| Compound | Symmetry | Case | Method | Remark | Result | lab value |
|---|---|---|---|---|---|---|
| CuYBaSeS₂ | Cmcm | - | r2SCAN with spin–orbit coupling | - | thermopower S (undoped, T = 600 K) -352 μV K⁻¹ | - |
| AlAuV₂ | P4/mmm | - | DFT (r2SCAN) | - | magnitude of the Au quadrupole coupling constant 409 MHz; frequency of the uppermost Au NQR line 205 MHz | - |
| CuBaTeF | P4/nmm | on the r2SCAN structure | G0W0 and the Wannier-Mott model, for the lowest exciton, which may be dark or indirect | with the binding by the Wannier–Mott model | computed optical gap E_opt 2.12 eV | band gap = 2.3 eV |
| Mn2(SO4)3 | R-3 | at 300 K | r2SCAN+U | - | intragranular κ_lat along the a axis (grain size 100 nm) 1.8 W m-1 K-1; κL along b in a single 100 nm grain 1.8 W m-1 K-1; lattice thermal conductivity κL of an individual 100 nm crystallite along the c axis 1.6 W m-1 K-1 | - |
| Pt₃Ni₄ | R3 | - | DFT (r2SCAN) | - | electric field gradient Vzz at Pt 3.90 ×10²¹ V/m²; ηQ(Pt) 0.47 | - |
| AlP0.4375Sb0.5625/GaAs on GaAs(001) | - | - | HSE06 with spin–orbit coupling | the electron barrier from the first layer into the second and hole barrier from the first layer into the second missed their lab checks | conduction band lineup (second layer measured from the first layer) 0.075 eV; valence band lineup (first layer measured from the second layer) 0.153 eV | - |
| Ir₆MnW | P4/mmm | - | r2SCAN with spin–orbit coupling | - | MAE per unit volume -0.41 MJ/m³; magnetocrystalline anisotropy energy -0.29 meV per magnetic atom | - |
| Na2Ce2US6 | C2/m | - | r2SCAN+rVV10 | - | total magnetic moment per atom 0.36 Bohr magnetons per atom | - |